PBEsol run on CdBeSSe (P3m1) finished: elastic modulus C13 = 43.02 GPa, elastic modulus C33 = 155.1 GPa, elastic modulus C44 = 22.68 GPa, ν_VRH = 0.319, aggregate compressional wave velocity V_P = 4.665 km s⁻¹, polycrystalline transverse sound velocity = 2.407 km s⁻¹
GW (G₀W₀@PBE) run on Li2CaGeO4 (I-42m), +4.5% biaxial strain in the (001) plane finished: calculated minimum direct energy gap = 6.401 eV
HSE06@PBE run on AgAlTe2 (silver aluminum telluride) (I-42d) finished: calculated band gap = 2.01 eV [experimental value: band gap = 2.2 eV (chalcopyrite)]
PBEsol run on A15 Nb3In finished: volume = 18.2 Å3/atom [experimental value: volume = 18.64 Å³/atom (diffraction)]
LDA run on ordered Hf0.25Zr0.75C (Pm-3m) finished: density of electronic states g(E) within roughly 0.4 eV on either side of the Fermi level = 0.156 states/eV per atom
r2SCAN run on CaMg2Sb2 (calcium magnesium antimonide) (P-3m1) finished: electron effective mass = 0.31 m₀
rSCAN run on CdZnTe2 (P3m1) finished: volume = 31.6 Å3/atom
TPSS run on NaSbF6 (Fm-3m), +3% uniaxial strain along [111] finished: volume = 19.0 Å3/atom [experimental value: unstrained NaSbF6 (Fm-3m): volume = 17.13 Å³/atom (diffraction)]